DFT results

Calculations on a sheet of BiSbSe2Te with PBE yield a CBM depth below vacuum of 4.84 eV.

Calculations on Ti2Sn3O10 in P42/mnm with HSE06 yield a theoretical minimum direct band gap of 3.383 eV.

Calculations on CdZn5S5Se in P3m1 with SCAN (remark: doubtful: it includes the strain energy of another functional's geometry) yield an E_form of -0.87 eV/atom.

With PBE, we obtain for Ir2AgNi in #99 a volume of 14.4 Å³ per atom.

Calculations on FeMnSb2O6 in #8 with PBE yield a magnetic moment of 0.84 μB/atom.

Calculations on Pt8Ge3Si5 in Pm with PBE (remark: doubtful: it includes the strain energy of another functional's geometry) yield an E_form of -0.52 eV/atom.

With LDA, we obtain for ordered ZnSe0.5Te0.5 in #156 (+3% uniaxial strain along [0001]) a volume of 25.0 Å³ per atom.

Calculations on Ge3Sn2C3 in #156 (+3.6% uniaxial strain along [0001], other dimensions held) with LDA yield a theoretical energy band gap of 0.00 eV.

Calculations on tantalum arsenide in #109 (+1% biaxial strain in the (001) plane) with PBE (remark: without LO-TO splitting) yield a highest optical phonon frequency at Γ of 249 cm-1. As measured, unstrained TaAs (non-centrosymmetric body-centred tetragonal, I41md) has a highest zone-centre phonon of 260.9 cm⁻¹ (single crystal, 300 K, polarized Raman scattering).

With r2SCAN, we obtain for wurtzite GaN in P63mc an elastic Debye temperature θD of 640.2 K. As measured, GaN (P63mc) has a Debye temperature of 600 K (wurtzite).

With LDA, we obtain for Pb2ZrTiO6 in P4/mmm an electron effective mass of 0.74 m_e.

With PBE, we obtain for a freestanding sheet of ordered W0.5Mo0.5Se2 (+1.5% biaxial strain in its plane) a CBM depth below vacuum of 3.78 eV.

With PET-OMAD-S (machine-learned potential), we obtain for Si2CGe in #31 a volume of 14.7 Å³ per atom.

With PBEsol, we obtain for NaCoO2 in Pmmn a mean density of states in a window of roughly ±0.2 eV centred on EF of 0.770 states/eV per atom and a spin polarisation near the Fermi level of -68.67 %.

With PBE+D3(BJ), we obtain for ZnFeAsCl in #8 (on the lattice of MnZnAsCl) a magnetic moment of 0.00 μB/atom.

With PBEsol, we obtain for Ba3NP in Pm-3m (remark: doubtful) an E_form of -0.62 eV/atom.

With WC, we obtain for Co7PtSi4 in #25 a theoretical energy band gap of 0.00 eV.

Calculations on Si5C3Ge2 in #160 (at 5 GPa) with PBEsol yield a lattice constant a of 3.009 Å, a c-axis lattice parameter of 49.82 Å, a mass per unit volume of 4.104 g/cc, an avg. NN distance rNN of 2.056 Å, a shortest bond length from Ge to its first coordination sphere of 2.422 Å and a distance from germanium to the furthest atom in its first coordination sphere of 3.009 Å.

Calculations on WSeO6 in #123 with PET-OMAD-S (machine-learned potential) yield a second-order elastic constant C44 of 75.65 GPa.

Calculations on FeRe2CSn in #123 with PBE (remark: not the ground state) yield a mass per unit volume of 13.71 g/cc, an avg. NN distance rNN of 2.185 Å, a lattice constant a of 4.165 Å, a c-axis lattice parameter of 3.905 Å and a ⟨d⟩ from the Re site to its 2 NNs of 2.082 Å.

With SevenNet-0 (machine-learned potential), we obtain for ZnCaO2 in #166 (R-3m order with 25% unlike pairs) a volume of 12.0 Å³ per atom.

Calculations on CdSnCs2I6 in #83 (+0.75% biaxial strain in the (100) plane) with PBEsol (remark: doubtful) yield an electron effective mass of 0.37 m_e.

Calculations on InPtLaSi2 in #25 (-1% uniaxial strain along [100]) with PET-OMat-S (machine-learned potential) yield a volume of 20.5 Å³ per atom.

With LDA, we obtain for antiferrodistortive strontium titanium oxide (-2% biaxial strain in the (001) plane) (remark: without LO-TO splitting) a highest optical phonon frequency at Γ of 877 cm-1. As measured, unstrained SrTiO3 (cubic perovskite, Pm-3m) has a highest zone-centre phonon of 544 cm⁻¹ (single crystal, 300 K, infrared ellipsometry).